DFT results

orthorhombic FeMnLi$_2$O$_4$ in #74
functional: r2SCAN+U
bulk modulus: 129 GPa

diamond (C)
functional: r²SCAN
elongation of the equilibrium shape: 1
flatness of the equilibrium shape: 1
mean surface energy of the equilibrium shape: 4.77 J/m²
formation energy of a 5 nm particle: 0.320 eV per atom
sphericity of the equilibrium shape: 0.97
measured: surface energy 5 J/m² (diamond, freshly cleaved, rounded value)

GaCrO3 in R-3, ion: O, by: vacancy, directions: 1
functional: HSE06 (on a learned potential's structures, which DFT didn't relax again where its forces were small, with any size correction from that potential's own relaxations, and in HSE06's lattice)
remark: here with no correction for the supercell's size
migration barrier for O by vacancies along the easiest path, by HSE06: 1.33 eV

monoclinic PtPd$_2$B in #15
functional: r²SCAN
formation energy: -0.29 eV per atom

HgZnGeS4 in I-4
functional: HSE06+D3
volume: 22.2 Å³ per atom

Ba3Pd2 in P63/mmc
functional: PBEsol
density: 6.12 g/cm³
energy above competing phases: 34 meV/atom
states at Fermi level: 0.39 per eV per atom

Li2UMo2O10 in P-1
functional: r²SCAN
volume: 15.2 Å³ per atom
measured: volume 15.17 Å³/atom (diffraction)

rhombohedral ZnPt$_{14}$Ge in #160
functional: r²SCAN
volume: 15.1 Å³ per atom

Li2O in Pnma
functional: r²SCAN
magnetic moment: 0.00 μB per atom

Mo2AlB2 in Pmmn, (001) surface
functional: r²SCAN
work function: 3.34 eV

orthorhombic ZrCu$_2$Ce$_6$O$_{16}$ in #70
functional: r2SCAN+U
formation energy: -3.26 eV per atom

tetragonal AlPd$_2$MgLa in #129
functional: r²SCAN
bulk modulus: 82 GPa

Rh7PdZn6Te in P4mm
functional: r²SCAN
energy above competing phases: 41 meV/atom
states at Fermi level: 0.41 per eV per atom

orthorhombic Ir$_3$Si$_4$(210) in #62
functional: r²SCAN
work function: 4.87 eV

orthorhombic VAcO$_4$ in #33
functional: r²SCAN
density: 6.60 g/cm³
energy above competing phases: 29 meV/atom
cohesive energy: 6.53 eV/atom

tetragonal SrLi$_4$O(110) in #129
functional: PET-MAD, on structures that it relaxed and DFT didn't
remark: on (110), N next to Sr, H to O and Sr
barrier to splitting gaseous NH3 by a learned potential, which relaxed the structures: 0.01 eV
barrier to splitting adsorbed NH3 by a learned potential, which relaxed the structures: 0.58 eV
transition-state energy for splitting NH3 by a learned potential, which relaxed the structures: 0.01 eV